orthorhombic Ga<sub>10</sub>Si<sub>2</sub>O<sub>19</sub> (Cmc2<sub>1</sub>) by hybrid DFT (HSE06) → computed direct gap E<sub>g</sub>^dir 4.16 eV, bandgap calculated with spin–orbit coupling (SOC) 4.11 eV, density 4.76 g cm⁻³, decomposition energy (negative if stable) 74 meV/atom
cubic Zn<sub>2</sub>Ge<sub>3</sub>O<sub>8</sub> (P4<sub>3</sub>32) by hybrid DFT (HSE06) → computed direct gap E<sub>g</sub>^dir 4.63 eV, bandgap calculated with spin–orbit coupling (SOC) 4.58 eV
cubic ZnCd<sub>3</sub>S<sub>4</sub> (P-43m) by r²SCAN+rVV10 → computed direct gap E<sub>g</sub>^dir 1.71 eV
monoclinic CdAsO<sub>2</sub>Cl (P2<sub>1</sub>/m) by hybrid DFT (HSE06) → computed direct gap E<sub>g</sub>^dir 4.02 eV
triclinic sodium plumbite (Na<sub>2</sub>PbO<sub>2</sub>) (P-1) by hybrid DFT (HSE06) → computed direct gap E<sub>g</sub>^dir 2.86 eV
YAB (yttrium aluminium borate) by hybrid DFT (HSE06) → computed direct gap E<sub>g</sub>^dir 7.42 eV [measured: optical gap = 7.5 eV (ultraviolet transmission cutoff)]
MgCdZn2Te4 (I-42m) by hybrid DFT (HSE06) → computed direct gap E<sub>g</sub>^dir 2.16 eV
As4S4 (C2/c) by DFT (r2SCAN) → computed direct gap E<sub>g</sub>^dir 2.29 eV
orthorhombic TaCu<sub>3</sub>Se<sub>2</sub>S<sub>2</sub> (Cmm2) by hybrid DFT (HSE06) → computed direct gap E<sub>g</sub>^dir 3.14 eV, bandgap calculated with spin–orbit coupling (SOC) 2.57 eV
cubic Zr<sub>3</sub>Li<sub>4</sub>S<sub>8</sub> (P4<sub>1</sub>32) by hybrid DFT (HSE06) → computed direct gap E<sub>g</sub>^dir 2.38 eV, bandgap calculated with spin–orbit coupling (SOC) 2.34 eV
Cd2Sn2SbP3 (C2) by hybrid DFT (HSE06) → computed direct gap E<sub>g</sub>^dir 0.80 eV, bandgap calculated with spin–orbit coupling (SOC) 0.74 eV
chalcopyrite cadmium silicon diphosphide by hybrid DFT (HSE06) → computed direct gap E<sub>g</sub>^dir 1.98 eV [measured: smallest direct gap = 2.71 eV (300 K, reflectance spectra)]
Bi4GeTe7 (P-3m1) by hybrid DFT (HSE06) → computed direct gap E<sub>g</sub>^dir 0.79 eV, bandgap calculated with spin–orbit coupling (SOC) 0.06 eV [measured: band gap = 0.22 eV (0 K, intrinsic conductivity against temperature), band gap = 0.17 eV (layered, alternating Bi2Te3 quintuple and GeBi2Te4 septuple layers, PbBi4Te7 type, single crystal, 23 K, ARPES)]
orthorhombic HgRb<sub>2</sub>Se<sub>2</sub> (Ibam) by r²SCAN+rVV10 → computed direct gap E<sub>g</sub>^dir 1.72 eV
cubic AlIn<sub>3</sub>Sb<sub>4</sub> (P-43m) by hybrid DFT (HSE06) → computed direct gap E<sub>g</sub>^dir 0.84 eV, bandgap calculated with spin–orbit coupling (SOC) 0.60 eV
monoclinic magnesium dimolybdate (MgMo<sub>2</sub>O<sub>7</sub>) (P2<sub>1</sub>/c) by hybrid DFT (HSE06) → computed direct gap E<sub>g</sub>^dir 5.31 eV, bandgap calculated with spin–orbit coupling (SOC) 5.31 eV, density 3.35 g cm⁻³, decomposition energy (negative if stable) 8 meV/atom
MgSeO4 (Cmcm) by hybrid DFT (HSE06) → computed direct gap E<sub>g</sub>^dir 5.41 eV
BeGeN2 (I-42d) by hybrid DFT (HSE06) → computed direct gap E<sub>g</sub>^dir 4.52 eV [measured: BeGeN2 (Pmc21): band gap = 4.9 eV (powder, diffuse reflectance)]
Ba2ZrS4 (I4/mmm) by hybrid DFT (HSE06) → computed direct gap E<sub>g</sub>^dir 1.52 eV, bandgap calculated with spin–orbit coupling (SOC) 1.35 eV
monoclinic GaIn<sub>2</sub>Cu<sub>3</sub>Se<sub>6</sub> (C2) by HSEsol → computed direct gap E<sub>g</sub>^dir 0.99 eV, density 5.78 g cm⁻³, decomposition energy (negative if stable) 3 meV/atom
CsMgCl3 (P63/mmc) by r²SCAN+rVV10 → computed direct gap E<sub>g</sub>^dir 6.15 eV [measured: band gap = 8.5 eV]
Mg2InTaO6 (R3) by hybrid DFT (HSE06) → computed direct gap E<sub>g</sub>^dir 5.64 eV
CuCd2InS4 (I-42m) by hybrid DFT (HSE06) → computed direct gap E<sub>g</sub>^dir 1.47 eV, bandgap calculated with spin–orbit coupling (SOC) 1.46 eV
ZnSnAsP (I212121) by hybrid DFT (HSE06) → computed direct gap E<sub>g</sub>^dir 1.14 eV, bandgap calculated with spin–orbit coupling (SOC) 1.07 eV, density 5.00 g cm⁻³, decomposition energy (negative if stable) 5 meV/atom